Task: estimate the rev-vdW-DF2 result for trigonal AuGaSSe (P3m1).
Answer: density ρ 7.068 g/cm³, mean nearest-neighbour distance 2.454 Å, lattice parameter along the a axis 3.690 Å, lattice constant c 7.527 Å and average Au-site bond length (4 nearest neighbors) 2.528 Å

Task: estimate the HSE result for triclinic ZnIn3AsTe4 (P1) (P1 order with 44% unlike pairs).
Answer: density ρ 5.557 g/cm³, mean nearest-neighbour distance 2.650 Å, lattice parameter along the a axis 7.581 Å, unit-cell edge length b 7.588 Å and lattice constant c 11.60 Å

Q: What does r²SCAN give for orthorhombic Ag2CdSiSe4 (Pmn21)?
A: The density ρ is 5.437 g/cm³, the mean nearest-neighbour distance is 2.412 Å, the lattice parameter along the a axis is 8.076 Å, the unit-cell edge length b is 7.340 Å, the lattice constant c is 6.926 Å and the average Ag-site bond length (4 nearest neighbors) is 2.653 Å.

Q: What does GGA-PBEsol give for hexagonal ErAgSi (P-62m)?
A: The density ρ is 8.735 g/cm³, the mean nearest-neighbour distance is 2.746 Å, the lattice parameter along the a axis is 6.915 Å, the lattice constant c is 4.176 Å and the average Si-site bond length (9 nearest neighbors) is 2.820 Å.

Task: estimate the r²SCAN result for cubic ReSTe (F-43m) (+3% uniaxial strain along [110]).
Answer: density ρ 8.693 g/cm³, mean nearest-neighbour distance 2.493 Å, shortest bond length from Re to its first coordination sphere 2.328 Å, longest Re bond length in the first coordination shell 2.334 Å and average lateral strain -0.722 %

Task: estimate the r²SCAN result for orthorhombic Ag3BiSe4 (Amm2).
Answer: density ρ 6.737 g/cm³ and mean nearest-neighbour distance 2.638 Å

Task: estimate the HSE06+D3 result for monoclinic C6H14S5 (C2) (at 3 GPa).
Answer: density ρ 1.669 g/cm³, mean nearest-neighbour distance 1.202 Å and average first-shell bond length around the S site 1.344 Å

Task: estimate the HSE result for monoclinic Pb2LaTaO6 (C2/m).
Answer: density ρ 8.847 g/cm³, mean nearest-neighbour distance 2.119 Å, lattice parameter along the a axis 10.04 Å, unit-cell edge length b 5.886 Å, lattice constant c 6.301 Å and lattice angle β of the conventional cell 123.2 deg

Task: estimate the r²SCAN result for monoclinic Y3ScGeBiSe2 (Pm).
Answer: density ρ 6.109 g/cm³, mean nearest-neighbour distance 2.865 Å, lattice parameter along the a axis 7.160 Å, unit-cell edge length b 4.165 Å, lattice constant c 7.238 Å and lattice angle β of the conventional cell 108.9 deg

Task: estimate the GGA-PBEsol result for tetragonal PbB2Te4 (I422).
Answer: density ρ 6.669 g/cm³, mean nearest-neighbour distance 2.422 Å, lattice parameter along the a axis 7.832 Å, lattice constant c 6.002 Å and average Te-site bond length (2 nearest neighbors) 2.272 Å

Task: estimate the r²SCAN result for hexagonal ordered Ba0.5Sr0.5CuSi (P-6m2).
Answer: density ρ 4.743 g/cm³, mean nearest-neighbour distance 2.720 Å, lattice parameter along the a axis 4.127 Å, lattice constant c 38.76 Å and average Cu-site bond length (3 nearest neighbors) 2.383 Å

Task: estimate the r²SCAN result for hexagonal Nb3MnSi2Sn2 (P-6m2).
Answer: density ρ 7.042 g/cm³, mean nearest-neighbour distance 2.547 Å, lattice parameter along the a axis 3.706 Å, lattice constant c 24.88 Å and average Mn-site bond length (3 nearest neighbors) 2.356 Å

Q: What does r2SCAN+D3(BJ) give for triclinic C18H12Cl4 (P-1)?
A: The density ρ is 1.545 g/cm³, the mean nearest-neighbour distance is 1.214 Å, the lattice parameter along the a axis is 7.254 Å, the unit-cell edge length b is 7.301 Å, the lattice constant c is 8.364 Å and the average first-shell bond length around the Cl site is 1.734 Å.

Task: estimate the r²SCAN result for tetragonal In2BiP (P-4m2).
Answer: density ρ 6.161 g/cm³, mean nearest-neighbour distance 2.686 Å, lattice parameter along the a axis 4.458 Å, lattice constant c 6.370 Å and average P-site bond length (4 nearest neighbors) 2.628 Å

Q: What does r²SCAN give for tetragonal Ca2LiGa3Al4 (P-4m2)?
A: The density ρ is 3.372 g/cm³, the mean nearest-neighbour distance is 2.695 Å, the lattice parameter along the a axis is 4.217 Å, the lattice constant c is 11.19 Å and the average Li-site bond length (4 nearest neighbors) is 2.594 Å.

Task: estimate the r2SCAN+rVV10 result for Sn3S5Te (P3m1).
Answer: density ρ 4.848 g/cm³, mean nearest-neighbour distance 2.624 Å, lattice parameter along the a axis 3.728 Å, lattice constant c 18.32 Å and average first-shell bond length around the Sn site 2.593 Å

Task: estimate the GGA-PBEsol result for orthorhombic Tl2Mn3Se4 (Fmmm) (remark: not the ground state).
Answer: density ρ 7.625 g/cm³, mean nearest-neighbour distance 2.589 Å, lattice parameter along the a axis 5.916 Å, unit-cell edge length b 10.47 Å, lattice constant c 12.51 Å and average Mn-site bond length (4 nearest neighbors) 2.419 Å

Q: What does HSE give for orthorhombic Al3BP4 (Amm2)?
A: The density ρ is 2.470 g/cm³, the mean nearest-neighbour distance is 2.180 Å, the lattice parameter along the a axis is 3.685 Å, the unit-cell edge length b is 7.430 Å, the lattice constant c is 10.59 Å and the average Al-site bond length (4 nearest neighbors) is 2.337 Å.

When PbSiO3 (monoclinic, P2/c) is measured, the density is 6.49 g/cm³ (293 K).
Q: What does r²SCAN give for orthorhombic PbSiO3 (Amm2)?
A: The density ρ is 7.382 g/cm³, the mean nearest-neighbour distance is 1.808 Å, the lattice parameter along the a axis is 3.080 Å, the unit-cell edge length b is 6.168 Å, the lattice constant c is 6.708 Å and the average Si-site bond length (6 nearest neighbors) is 2.126 Å.

As measured, MnSe (P63mc) has a = 4.12, c = 6.72 Å (diffraction). As measured, MnSe (Fm-3m) has a density of 5.45 g/cm³.
Task: estimate the HSE result for γ-MnSe (remark: not the ground state).
Answer: density ρ 4.197 g/cm³, mean nearest-neighbour distance 2.580 Å, lattice parameter along the a axis 4.233 Å, lattice constant c 6.828 Å and average Mn-site bond length (4 nearest neighbors) 2.582 Å

As measured, SnSe (Pnma) has a density of 6.179 g/cm³.
Q: What does r²SCAN give for cubic SnSe (Pm-3m)?
A: The density ρ is 6.654 g/cm³, the mean nearest-neighbour distance is 3.176 Å, the lattice parameter along the a axis is 3.668 Å and the average Se-site bond length (8 nearest neighbors) is 3.176 Å.

As measured, KHS (R-3m) has a density of 1.68 g/cm³.
Task: estimate the r2SCAN+D3(BJ) result for orthorhombic KHS (Pmm2).
Answer: density ρ 1.967 g/cm³, mean nearest-neighbour distance 1.876 Å, lattice parameter along the a axis 4.083 Å, unit-cell edge length b 4.088 Å, lattice constant c 3.649 Å and average K-site bond length (2 nearest neighbors) 2.945 Å

Task: estimate the r²SCAN result for monoclinic ordered MgPt2Al0.5Ga1.5 (C2/c).
Answer: density ρ 10.61 g/cm³, mean nearest-neighbour distance 2.583 Å, lattice parameter along the a axis 8.059 Å, unit-cell edge length b 19.39 Å, lattice constant c 5.867 Å and lattice angle β of the conventional cell 133.3 deg

Q: What does HSE give for orthorhombic ordered Mg0.5Zn0.5Se (Pmc21)?
A: The density ρ is 4.161 g/cm³, the mean nearest-neighbour distance is 2.495 Å, the lattice parameter along the a axis is 4.113 Å, the unit-cell edge length b is 7.153 Å, the lattice constant c is 6.718 Å and the average Mg-site bond length (4 nearest neighbors) is 2.565 Å.